First-principles data

| compound | space group | case | experimental value | method | result |
|---|---|---|---|---|---|
| Pb2MgF6 | I4/mmm | - | - | r²SCAN | average volume per atom 13 A^3/atom |
| CrNbO4 | Cmmm | - | - | r²SCAN+U | mass per unit volume 5.33 g cm⁻³ |
| Sr4AsS2 | Cmmm | - | - | r²SCAN+rVV10 | average volume per atom 33 A^3/atom |
| ThNiAl2Si | I4mm | - | - | r²SCAN | magnetization M 0.0 μB/atom |
| TlOBr | Pmmn | orbitals: Br O Tl | - | r²SCAN+rVV10 | calculated ΔE (lowest direct gap − fundamental gap, free-standing 1L) 0.07 eV; IP of the freestanding monolayer 7.46 eV; vacuum-level shift from one side of a freestanding layer to the other 0.00 eV; calculated bulk-to-monolayer band-gap widening 0.44 eV; net sheet magnetisation of a free-standing layer 0 μB per nm² |
| Ac2NiO4 | I4/mmm | - | - | r²SCAN+U | formation enthalpy -3.0 eV per atom |
| Ca3WO6 | R3 | - | Ca3WO6 (P21/c): volume 12.91 Å³/atom (diffraction) | r²SCAN | average volume per atom 13 A^3/atom |
| KSbF6 | Ia-3 | gap: G0W0 | - | the Bethe-Salpeter equation (on r²SCAN's bands) | E_b^BSE (lowest singlet exciton) 3.401 eV; first bright exciton energy above S_1 860 meV; offset above S_1 of the lowest singlet exciton that is not optically dark 567 meV; total oscillator strength per unit volume of the lowest-energy bright exciton 1.07 per nm³; first bright exciton's oscillator strength in its most strongly absorbed polarisation 1.1 per nm³; energy of the lowest singlet exciton relative to the lowest triplet 344.5 meV |
| LiN | Pmmm | - | - | r²SCAN | average volume per atom 9 A^3/atom |
| BeMn2O4 | P21/c | - | - | r²SCAN+U | average volume per atom 9 A^3/atom |
| TlAlI4 | I-4 | - | - | r²SCAN+rVV10 | magnetization M 0.0 μB/atom |
| BiHfO3Br | C2/m | - | - | r²SCANh | calculated smallest valence-to-conduction band separation at the same k-point 4.17 eV; mass per unit volume 7.82 g cm⁻³; energy relative to competing phases 68 meV/atom |